Computed values

DFT-HSE06 run on Al5Ga3Sb4As4 (space group Cm) finished: a-axis length = 14.55 angstrom, unit cell dimension b = 8.413 angstrom, c-axis length = 8.475 angstrom, density ρ = 4.414 g/cc, nearest-neighbor distance averaged over all atoms = 2.525 angstrom, β (conventional cell) = 124.9 deg
DFT-r2SCAN run on L10 FePt (space group P4/mmm), Zn_Fe, dopant: Zn, 6.25% finished: a-axis length = 2.741 angstrom, c-axis length = 3.712 angstrom, mean dopant–neighbour distance over the 12 closest atoms = 2.718 angstrom, relative change in volume per atom = 0.218 %
DFT-r2SCAN run on hexagonal ZnS, Ir_Zn, 1-in-18 replacement finished: a-axis length = 3.808 angstrom, c-axis length = 6.255 angstrom, mean dopant–neighbour distance over the 4 closest atoms = 2.362 angstrom, relative change in volume per atom = 0.281 %
DFT-HSE06 run on geikielite (MgTiO3) (space group R-3), Hf_Ti, dopant: Hf, 12.5% finished: a-axis length = 5.077 angstrom, c-axis length = 13.91 angstrom, mean dopant–neighbour distance over the 6 closest atoms = 2.074 angstrom, relative change in volume per atom = 1.657 %
DFT-PBEsol run on La2Au4Ga3Al (space group C222) finished: a-axis length = 6.245 angstrom, unit cell dimension b = 6.275 angstrom, c-axis length = 10.37 angstrom
DFT-r2SCAN run on NbFe8Al3 (space group P3m1), Pb_Al (next to 3 Al, 12 Fe and 1 Nb), 1-in-9 replacement finished: a-axis length = 4.843 angstrom, c-axis length = 7.818 angstrom, mean dopant–neighbour distance over the 16 closest atoms = 2.911 angstrom, relative change in volume per atom = 2.353 %
DFT-r2SCAN run on NiMoF6 (space group R-3) finished: a-axis length = 5.006 angstrom, c-axis length = 13.92 angstrom
DFT-HSE06 run on Zn3STe2 (space group C222) finished: a-axis length = 4.245 angstrom, unit cell dimension b = 7.023 angstrom, c-axis length = 9.374 angstrom
DFT-r2SCAN run on FeNi2GeO6 (space group R3), Sb substituting for Ge, 1 in 4 finished: a-axis length = 4.986 angstrom, c-axis length = 13.59 angstrom, mean dopant–neighbour distance over the 6 closest atoms = 1.983 angstrom, relative change in volume per atom = 2.401 %
DFT-r2SCAN run on Zr3Pd4Ge2Si2 (space group C2/m), Sb_Si, 1-in-6 replacement finished: a-axis length = 7.956 angstrom, unit cell dimension b = 13.43 angstrom, c-axis length = 4.034 angstrom, mean dopant–neighbour distance over the 6 closest atoms = 2.638 angstrom, relative change in volume per atom = 2.099 %
DFT-r2SCAN run on Nb14WFe (space group P4/mmm) finished: a-axis length = 6.502 angstrom, c-axis length = 6.545 angstrom
r2SCAN+rVV10 run on Ge8S3Se4Te (space group Pm) finished: a-axis length = 9.039 angstrom, unit cell dimension b = 3.772 angstrom, c-axis length = 10.99 angstrom
DFT-r2SCAN run on TiCu2 (space group Fd-3m), Co_Cu, 1-in-16 replacement (remark: doubtful) finished: a-axis length = 6.852 angstrom, mean dopant–neighbour distance over the 6 closest atoms = 2.437 angstrom, relative change in volume per atom = -0.646 %
DFT-HSE06 run on CaB2C2 (space group I4/mcm) finished: a-axis length = 5.336 angstrom, c-axis length = 7.422 angstrom, density ρ = 2.695 g/cc, nearest-neighbor distance averaged over all atoms = 1.765 angstrom, shortest interatomic distance = 1.523 angstrom; vs measured: a = 5.373, c = 7.415 Å (X-ray powder diffraction)
DFT-r2SCAN run on CdZn3S2Te2 (space group P3m1) finished: a-axis length = 4.164 angstrom, c-axis length = 13.57 angstrom
DFT-r2SCAN run on MoNi2Al (space group P4/mmm), Mn_Mo, 1-in-8 replacement finished: a-axis length = 2.693 angstrom, c-axis length = 6.759 angstrom, mean dopant–neighbour distance over the 12 closest atoms = 2.674 angstrom, relative change in volume per atom = -0.166 %
r2SCAN+D3(BJ) run on Hf4SnSe8Te2 (space group P3m1), Sb substituting for Te (site 1 of 2), 1 in 6 finished: a-axis length = 3.793 angstrom, c-axis length = 31.79 angstrom, mean dopant–neighbour distance over the 3 closest atoms = 2.907 angstrom, relative change in volume per atom = -0.483 %
DFT-r2SCAN run on Zn2InAl3O8 (space group R-3m) finished: a-axis length = 5.784 angstrom, c-axis length = 14.82 angstrom
DFT-HSE06 run on ZnAl2Te4 (space group I-4) finished: a-axis length = 6.037 angstrom, c-axis length = 11.87 angstrom; vs measured: a = 5.904, c = 12.05 Å (defect chalcopyrite, 298 K, structure type marked uncertain)
DFT-r2SCAN run on MgBeSi2As4 (space group I-4), Ga_Si (site 2 of 2), 1-in-10 replacement finished: a-axis length = 5.588 angstrom, c-axis length = 10.88 angstrom, mean dopant–neighbour distance over the 4 closest atoms = 2.464 angstrom, relative change in volume per atom = 0.421 %
DFT-r2SCAN run on Ag3TaSe2Te2 (space group Cmm2), Br substituting for Te, 1 in 8 finished: a-axis length = 8.773 angstrom, unit cell dimension b = 9.335 angstrom, c-axis length = 6.249 angstrom, mean dopant–neighbour distance over the 4 closest atoms = 2.893 angstrom, relative change in volume per atom = 0.801 %
DFT-r2SCAN run on Al6As5Sb (space group C222) finished: a-axis length = 5.763 angstrom, unit cell dimension b = 17.27 angstrom, c-axis length = 5.762 angstrom
DFT-r2SCAN run on B20 CoSi (space group P213), Bi_Co, 1-in-16 replacement finished: a-axis length = 4.479 angstrom, mean dopant–neighbour distance over the 13 closest atoms = 2.727 angstrom, relative change in volume per atom = 6.756 %
DFT-r2SCAN run on Ti2MoAl5 (space group P4/mmm) finished: a-axis length = 3.869 angstrom, c-axis length = 8.240 angstrom
DFT-r2SCAN run on Ca4IrO6 (space group R-3c) finished: a-axis length = 9.321 angstrom, c-axis length = 11.14 angstrom; vs measured: a = 9.303, c = 11.086 Å (K4CdCl6 type)
DFT-r2SCAN run on SnSi9 (space group I-4), Ga_Sn, 1-in-4 replacement finished: a-axis length = 8.733 angstrom, c-axis length = 5.525 angstrom, mean dopant–neighbour distance over the 4 closest atoms = 2.416 angstrom, relative change in volume per atom = -1.077 %
DFT-r2SCAN run on Li2Ti6O13 (space group C2/m), N_O (site 2 of 7), dopant: N, 7.69% finished: a-axis length = 15.30 angstrom, unit cell dimension b = 3.796 angstrom, c-axis length = 9.221 angstrom, mean dopant–neighbour distance over the 4 closest atoms = 2.084 angstrom, relative change in volume per atom = 1.235 %
DFT-r2SCAN run on TaNbMo2 (space group P4/mmm) finished: a-axis length = 3.216 angstrom, c-axis length = 6.439 angstrom
DFT-PBEsol run on AlB4N3P2 (space group Imm2), Ge_P, 1-in-10 replacement finished: a-axis length = 2.955 angstrom, unit cell dimension b = 14.82 angstrom, c-axis length = 4.224 angstrom, mean dopant–neighbour distance over the 3 closest atoms = 1.996 angstrom, relative change in volume per atom = 0.276 %
DFT-r2SCAN run on Ti3Nb3Ge4 (space group C2), Ga_Ge (site 2 of 3), 1-in-12 replacement finished: a-axis length = 9.638 angstrom, unit cell dimension b = 9.674 angstrom, c-axis length = 3.496 angstrom, mean dopant–neighbour distance over the 9 closest atoms = 2.663 angstrom, relative change in volume per atom = -0.035 %
DFT-r2SCAN run on rutile SnO2 (space group P42/mnm), Na substituting for Sn, 12.5% Na finished: a-axis length = 4.795 angstrom, mean dopant–neighbour distance over the 6 closest atoms = 2.238 angstrom
r2SCAN+rVV10 run on WCl3Br (space group Immm) finished: a-axis length = 6.599 angstrom, unit cell dimension b = 7.995 angstrom, c-axis length = 9.205 angstrom, density ρ = 5.061 g/cc, nearest-neighbor distance averaged over all atoms = 2.380 angstrom, average nearest-neighbor distance around W (CN = 7) = 2.463 angstrom